DFT results

compound, symmetry, expt., theory, computed energy band gap [eV]
Ca3(AsO4)2 (calcium orthoarsenate), R-3m, -, hybrid DFT (HSE06), 6.14
RhZr2Te6, P-3m1, -, DFT (r2SCAN), 0.00
Ca15Al4Sb6Te12, C2/m, -, an optimally tuned hybrid with spin-orbit coupling, 1.41
Cs3Rb(SO4)Te, Pmc21, -, hybrid DFT (HSE06), 3.20
Cd2Zn2PSeSBr, P21, -, hybrid DFT (HSE06), 2.24
CsAs2S3, Pmmn, -, hybrid DFT (HSE06), 2.49
BiSc3(BO3)4, R3, -, DFT (r2SCAN), 4.44
HgTa2S4, P1, -, hybrid DFT (HSE06), 0.00
CuMgHgInTe4, I-4, -, hybrid DFT (HSE06), 1.27
ordered Mg2.8125Cd0.1875N2, R3, -, r2SCANh, 2.46
Cu2CoSiO4, Pmn21, -, r2SCAN+U, 0.75
LaP5O14 (lanthanum ultraphosphate), P21/c, -, hybrid DFT (HSE06), 7.57
Pb2Ta2O7 (lead pyrotantalate), C2, -, hybrid DFT (HSE06), 3.80
Rb2Mg7Mo12O32, R-3m, -, hybrid DFT (HSE06), 2.77
CaMgCl4, I41/a, -, hybrid DFT (HSE06), 6.76
CaCd15Ge15SiAs32, P1, -, HSEsol, 0.32
Li3Ga2N3, R-3m, -, hybrid DFT (HSE06), 1.96
CuHgBe2GaTe5, P21, -, hybrid DFT (HSE06), 1.61
CsTaN2, I-42d, "CsTaN2 (Fd-3m): band gap 2.2 eV (powder, diffuse reflectance)", hybrid DFT (HSE06), 3.24
NaBi15O8F32, P1, -, r2SCAN+rVV10, 1.16
Sr2GaS3, C2/m, -, hybrid DFT (HSE06), 2.69
CuBe2AlTe4, I-42m, -, HSE06+D3, 2.26
Ni5Pt3O12, R3c, -, DFT (r2SCAN), 0.00
BiScO4, I41md, -, hybrid DFT (HSE06), 1.36
BaMn(BO3)2, R-3, -, hybrid DFT (HSE06), 3.46
AgCuCdSnSe4, I-4, -, r2SCAN+rVV10, 0.00
Tl3Ga3(TeO6)(AsO4)2, P321, -, hybrid DFT (HSE06), 3.58
CaY2Be2P4ON10, Pc, -, hybrid DFT (HSE06), 4.37
SbB4As3O16, P-4, -, an optimally tuned hybrid with spin-orbit coupling, 7.09
jeppeite (potassium hexatitanate), -, band gap 3.5 eV (powder), hybrid DFT (HSE06), 4.50
AgW2Se2S2I, Pc, -, G0W0 with spin-orbit coupling, 1.03
PbMgAl2Mo3O11, P63mc, -, hybrid DFT (HSE06), 2.30